Computed values

Zr36CoAu17C18 (space group Amm2, orthorhombic) by DFT (r2SCAN) → energy of formation -0.7 eV/atom
LiIrAl2 (space group Fm-3m) by DFT (r2SCAN) → energy of formation -0.8 eV/atom
KTa7Nb2C9 (space group P4/mmm, tetragonal) by DFT (r2SCAN) → energy of formation -0.6 eV/atom
Pb3ZnNb2O9 (space group Cm, monoclinic) by DFT (r2SCAN) → energy of formation -2.1 eV/atom
Pt8Ag14F (space group P2/m, monoclinic) by DFT (r2SCAN) → energy of formation -0.1 eV/atom
1T-TaS2 by r2SCAN+rVV10 → energy of formation -1.2 eV/atom; vs measured: TaS2 (phase not stated): formation enthalpy -84.6 kcal/mol, or -1.22 eV/atom (298 K)
InTa6C3Se6 (space group P31m, trigonal) by DFT (r2SCAN) → energy of formation -0.8 eV/atom
NaInH4 (space group Cmcm, orthorhombic) by DFT (r2SCAN) → energy of formation 0.0 eV/atom
Sr3As8Te3 (space group Pmn21, orthorhombic) by r2SCAN+rVV10 → energy of formation -0.8 eV/atom
Hg2Ta2O7 (space group P3121) by DFT (r2SCAN) → energy of formation -2.1 eV/atom
KTaO3 (space group Pm-3m) by r2SCAN+rVV10 → energy of formation -3.0 eV/atom; vs measured: formation enthalpy -1408 kJ/mol (perovskite, powder, calorimetry)
LaIr2Ge2 (space group P4/nmm, tetragonal) by DFT (r2SCAN) → energy of formation -0.9 eV/atom
Ni(NO3)2 (space group P21/c, monoclinic) by r2SCAN+U+rVV10 → energy of formation -0.6 eV/atom; vs measured: Ni(NO3)2 (phase not stated): formation enthalpy -428 kJ/mol
OsC2O2I2 (space group Fdd2, orthorhombic) by r2SCAN+rVV10 → energy of formation -0.6 eV/atom
CeCu4Ag (space group F-43m, cubic) by DFT (r2SCAN) → energy of formation -0.1 eV/atom
Hf4SbO6(AsO4)3 (space group Cm, monoclinic) by DFT (r2SCAN) → energy of formation -2.5 eV/atom
Bi2HgS4 (space group C2/m, monoclinic) by r2SCAN+rVV10 → energy of formation -0.4 eV/atom
La2Be2O5 (space group C2/c, monoclinic) by DFT (r2SCAN) → energy of formation -3.4 eV/atom
CsInSe2 (space group C2/c, monoclinic) by r2SCAN+rVV10 → energy of formation -1.2 eV/atom
CsMg4As3 (space group P4/mmm, tetragonal) by DFT (r2SCAN) → energy of formation -0.8 eV/atom
HgZr3N2 (space group P-6m2, hexagonal) by DFT (r2SCAN) → energy of formation -1.3 eV/atom
IrTaO4 (space group Fdd2, orthorhombic) by hybrid DFT (HSE06) → energy of formation -2.0 eV/atom
Ta18Ru7 (space group I4/mmm, tetragonal) by DFT (r2SCAN) → energy of formation -0.3 eV/atom
ZrSe2S (space group P21/m, monoclinic) by optB86b-vdW → energy of formation -1.2 eV/atom
CsSc4GeN3 (space group Cmcm) by DFT (r2SCAN) → energy of formation -1.5 eV/atom
Mo36Se43 (space group P3, trigonal) by DFT (r2SCAN) → energy of formation -0.5 eV/atom
AgZnSiO2(BO3) (space group P65) by DFT (r2SCAN) → energy of formation -2.0 eV/atom
NaBa6Nb(BO3)6 (space group R-3, rhombohedral) by r2SCAN+rVV10 → energy of formation -3.0 eV/atom
Co4OsPt3 (space group P-6m2) by DFT (r2SCAN) → energy of formation 0.0 eV/atom
Na2CdSiSe4 (space group C2) by HSE06+D3 → energy of formation -0.9 eV/atom
Ag15GaRhSn7Se8S16 (space group P1, triclinic) by r2SCAN+rVV10 → energy of formation -0.3 eV/atom
Fe15Co12Cu2Ga3 (space group P-4m2, tetragonal) by DFT (r2SCAN) → energy of formation -0.2 eV/atom